Simulation summary

formula  symmetry  case  experiment  functional  remark  highest phonon wavenumber at q = 0 (without LO–TO splitting) [1/cm]
triclinic RbSnInF6  P1  -  -  PET-MAD-S 1.6 (machine-learned potential)  doubtful; without LO-TO splitting  530
rhombohedral KAg2YCl6  R-3  -  -  PBEsol  without LO-TO splitting  252
MgNbGa2  P4/mmm  -  -  MACE-MPA-0 (machine-learned potential)  without LO-TO splitting  295
Lu2Si2O7  C2/m  at 4 GPa  -  PBEsol  without LO-TO splitting  1098
Hf2Pt3Al  R-3m  -  -  HSE06  without LO-TO splitting  383
tetragonal Hf3TiPd2  P4mm  -2.4% (001) biaxial strain, out-of-plane dimension fixed  -  PBEsol  without LO-TO splitting  278
tetragonal Hf5Cu  P4/mmm  -  -  r2SCAN  without LO-TO splitting  145
CoPt2Pd2  I4mm  on the lattice of CoPt2Ni2  -  SevenNet-l3i5 (machine-learned potential)  without LO-TO splitting  324
orthorhombic MgSiN2  Pna21  -  highest zone-centre phonon 1026 cm⁻¹ (wurtzite-derived orthorhombic, powder, Raman)  PBEsol  without LO-TO splitting  946
hexagonal Ta2SiC  P6_3/mmc  -  -  HSE06  without LO-TO splitting  652
rhombohedral SnS2  R-3m  +4.5% [1-100] uniaxial strain  unstrained SnS2 (P-3m1): highest zone-centre phonon 339 cm⁻¹ (single crystal, room-temperature far-infrared reflectivity)  HSE06+D3(BJ)  without LO-TO splitting  365
monoclinic CuBSSe  Cc  -  -  r2SCAN  without LO-TO splitting  630